Simulation summary

formula & symmetry & system & functional & theoretical bandgap [eV] & experiment \\
\hline
Sr3Zn2Al2 & Immm & - & r²SCAN & 0.00 & - \\
CsCuH$_2$ & Immm & - & r²SCAN & 1.59 & - \\
B$_4$MoU & Cmmm & - & GGA-PBE & 0.00 & - \\
palmierite-type strontium orthovanadate & - & - & HSE & 5.29 & band gap 3.75 eV (powder, UV-vis diffuse reflectance) \\
NaSrBO3 & P21/c & - & HSE & 5.69 & - \\
anti-CdCl2-type cesium oxide & - & - & DD-r2SCANH with spin-orbit coupling & 2.80 & band gap 2.1 eV (n-type, approximate) \\
Cl$_7$GaPb$_2$ & P31m & - & HSE & 4.27 & - \\
LiNi(SeO4)2 & P-1 & - & r²SCAN & 0.72 & - \\
palladium tetrafluoride & I4$_1$md & - & r²SCAN & 1.29 & - \\
CsPbBiBr6 & P312 & - & DD-r2SCANH with spin-orbit coupling & 3.98 & - \\
IrSeI & F-43m & - & HSE & 2.04 & - \\
CdKNaTe$_2$ & I$\bar{4}$m2 & - & HSE & 1.77 & - \\
Rb2PbTa2O7 & I4/mmm & - & HSE & 3.50 & - \\
CaKP & P6$_3$/mmc & - & HSEsol & 1.64 & - \\
HLu$_2$NbO$_6$ & P2/c & start: r²SCAN & GW (G0W0@r2SCAN) & 5.91 & - \\
HB3O5 & P21 & - & GW (G0W0@r2SCAN) & 10.94 & - \\
PbLa2MnO6 & Fm-3m & - & r2SCAN+U & 0.00 & - \\
CrKMnTe$_2$ & I$\bar{4}$m2 & - & r²SCAN & 0.74 & - \\
lithium barium hydride & Pm$\bar{3}$m & - & GGA-PBE & 2.36 & - \\
Ag$_3$RbTe$_2$ & C2/m & - & HSE & 0.95 & - \\
Zr5S9Cl2 & C2/m & - & HSE & 1.39 & - \\
LiCoSb & F-43m & no spin & r²SCAN & 0.00 & - \\
KTl & Cmce & - & r²SCAN & 0.33 & - \\
Cl$_3$NS & P2$_1$/m & - & rev-vdW-DF2 & 1.77 & - \\
As$_4$HgLi$_4$Mg$_3$ & P$\bar{4}$3m & - & HSE & 1.41 & - \\
CsOTl & C2/m & - & HSE & 2.20 & - \\
iron monoboride & Cmcm & - & GGA-PBE & 0.00 & FeB (Pnma): band gap 0 eV (a metal, no gap) \\
Rb2KInH6 & Fm-3m & - & r²SCAN & 2.43 & - \\
As$_2$CaMn & Imm2 & - & r²SCAN & 0.00 & - \\
AsHfMn & P4/nmm & - & r²SCAN & 0.00 & - \\
F$_8$Lu$_2$O$_2$Sr$_3$ & C2/m & - & r²SCAN & 5.02 & - \\
KGeBr3 & Imma & - & r2SCAN+rVV10 & 0.91 & - \\